Computed values

DFT (LDA) run on Rb2Pt (space group Fm-3m) finished: bulk modulus K = 19 GPa
DFT-PBEsol run on CsTlY2Se4 (space group P-6m2) finished: electron effective mass = 0.63 m_e
PET-MAD-S 1.6 (machine-learned potential) run on Cd3Al3SbAs2Se3 (space group Cm) finished: heat of formation = -0.63 eV atom⁻¹
SevenNet-l3i5+D3(BJ) (machine-learned potential) run on SrVF6 (space group R-3m), +2% biaxial strain in the (11-20) plane, other dimensions held (remark: without LO-TO splitting) finished: highest phonon wavenumber at q = 0 (without LO–TO splitting) = 565 cm-1
evGW0@PBEsol run on Cu3TaS3Te (space group R3m), +2.25% shear strain between [0001] and [1-100] (remark: doubtful: the step to a band edge, which was taken from another method's bands, may not hold here) finished: calculated band gap = 2.64 eV
DFT-PBEsol run on MgO (space group Fm-3m), -0.8% uniaxial strain along [110] finished: atomic volume = 9.3 Å³ per atom; vs expt.: unstrained MgO (Fm-3m): volume = 9.33 Å³/atom (298 K, diffraction)
hybrid DFT (HSE06) run on 18R-ZnS (space group R3m) finished: calculated band gap = 3.40 eV; vs expt.: ZnS (β, F-43m): band gap = 3.54 eV (300 K)
DFT (r2SCAN) run on W2IrPt (space group P4/mmm) finished: atomic volume = 15.1 Å³ per atom
WC run on La6Zn4AlGa (space group I4/mmm) (remark: doubtful: it includes the strain energy of another functional's geometry) finished: mixing energy relative to La3Zn2Ga and La3Zn2Al in the P4/mmm structure = 2.161 meV atom⁻¹
DFT-PBEsol run on Pb7Se6Te (space group R3m) finished: atomic volume = 37.4 Å³ per atom
DFT (r2SCAN) run on CrAl5 (space group P6322) finished: C33 = 285.7 GPa, C44 = 107.2 GPa, ν_VRH = 0.191, longitudinal acoustic velocity (polycrystalline average) = 8.430 km s⁻¹, transverse sound velocity vt of the polycrystalline aggregate = 5.210 km s⁻¹, θD from elastic constants = 704.7 K
DFT (r2SCAN) run on Ni7Cu (space group Fm-3m), on the lattice of Pd7Cu (remark: doubtful) finished: electronic DOS in a window of about ±0.2 eV centered on the Fermi energy = 1.468 states/eV per atom
DFT-PBEsol run on ZrNbCB (space group P4/mmm) finished: bulk modulus K = 237 GPa
DFT-PBEsol run on K2Li4PSb (space group Pmm2) finished: transverse sound velocity vt of the polycrystalline aggregate = 2.369 km s⁻¹, θD from elastic constants = 271.1 K
SCAN run on Hf2S (space group P6_3/mmc), +2.4% uniaxial strain along [11-20], other dimensions held finished: electronic DOS in a window of about ±0.2 eV centered on the Fermi energy = 0.420 states/eV per atom
DFT-PBEsol run on VRh2Ag (space group Ama2) (remark: doubtful) finished: ρ(300 K) = 47.3 micro-ohm cm
SCAN+rVV10 run on Zr2PtNiGe2 (space group R3m) finished: hole effective mass (harmonic mean over directions) = 0.646 m_e
optB88-vdW run on TaNbAsN (space group Pc) finished: calculated band gap = 0.00 eV
PET-OMat-S (machine-learned potential) run on Al2SnTe (space group I-42d) finished: C44 = 28.64 GPa, ν_VRH = 0.250, longitudinal acoustic velocity (polycrystalline average) = 4.184 km s⁻¹, transverse sound velocity vt of the polycrystalline aggregate = 2.416 km s⁻¹, θD from elastic constants = 253.8 K
DFT (LDA) run on BaSrCa2Sn2 (space group Pmn2_1) finished: mixing energy relative to BaCaSn and SrCaSn in the Pnma structure = 3.214 meV atom⁻¹
RPA@r2SCAN run on BaTaP2 (space group R-3m) finished: heat of formation = -0.86 eV atom⁻¹
DFT-PBEsol run on Ba3SrMg4 (space group Im-3m) finished: atomic volume = 38.2 Å³ per atom
SevenNet-0 (machine-learned potential) run on CdMg5S4Te2 (space group P3m1) finished: atomic volume = 27.2 Å³ per atom
hybrid DFT (HSE06) run on RbAgGe2 (space group P4/mmm) finished: calculated band gap = 1.03 eV